Simulation summary

rutile molybdenum dioxide (space group #136) / MACE-MPA-0 (machine-learned potential) (remark: without LO-TO splitting) / highest phonon wavenumber at q = 0 (without LO–TO splitting) 602 cm-1 [experiment: MoO2 (monoclinic, P21/c): highest zone-centre phonon 740 cm⁻¹ (film, Raman spectroscopy)]
GeO2 (space group I41/amd) / PET-OMAD-S+D3(BJ) (machine-learned potential) (remark: without LO-TO splitting) / highest phonon wavenumber at q = 0 (without LO–TO splitting) 803 cm-1 [experiment: GeO2 (rutile-type, P42/mnm): highest zone-centre phonon 873 cm⁻¹ (300 K, micro-Raman spectroscopy)]